First-principles data

| compound | space group | case | method | remark | result | expt. |
|---|---|---|---|---|---|---|
| LiMgFeO3 (lithium magnesium iron oxide) | Imm2, orthorhombic | +1.5% strain applied along the [001] axis | SCAN | - | magnetic moment 0.00 μB per atom | - |
| intermetallic MnCr5 | Cmmm, orthorhombic | keeping the MoCr5 lattice | DFT (PBEsol) | - | computed band gap 0.00 eV | - |
| ZrPo | P63/mmc, hexagonal | - | r²SCAN+SOC | - | cell volume per atom 26.1 Å³/atom | volume 24.30 Å³/atom (diffraction) |
| FeCl3 (iron chloride) | - | free-standing 2D crystal | DFT (LDA) | not the ground state | magnetic moment 1.22 μB per atom | - |
| Hf4Ir3RhPt4Zn4 | P-43m | - | MACE-MPA-0 (machine-learned potential) | - | c11 141.9 GPa; c12 222.1 GPa; c44 85.01 GPa | - |
| CaCo3CuB (calcium cobalt copper boride) | P6/mmm, hexagonal | (0001) in-plane biaxial strain of +0.75% | DFT (PBEsol) | - | strain perpendicular to the (0001) plane -0.665 % | - |
| intermetallic FePt6Ag | I4/mmm, tetragonal | - | MACE-MPA-0 (machine-learned potential) | - | formation energy -0.06 eV per atom | - |
| Mg2Be4Se3Te3 | P3m1 | on the lattice of Cd2Be4Se3Te3 | DFT (PBEsol) | doubtful: two programs disagree under PBEsol | electron effective mass 0.23 mₑ | - |
| C16H6N4O4 | P21, monoclinic | P = 3 GPa | PBE0 | - | computed minimum direct energy gap 2.701 eV | - |
| K3NiO2 (potassium nickel oxide) | P42/mnm, tetragonal | (110) in-plane biaxial strain of -1% | hybrid DFT (HSE06) | - | maximum local spin moment 0.932 μB | - |
| intermetallic RhCo2CuAl4 | R-3m, rhombohedral | - | DFT (r2SCAN) | - | formation energy -0.59 eV per atom | - |
| intermetallic FeCo8 | I4/mmm, tetragonal | +2% strain applied along the [110] axis | DFT (PBEsol) | - | magnetic moment 1.71 μB per atom | - |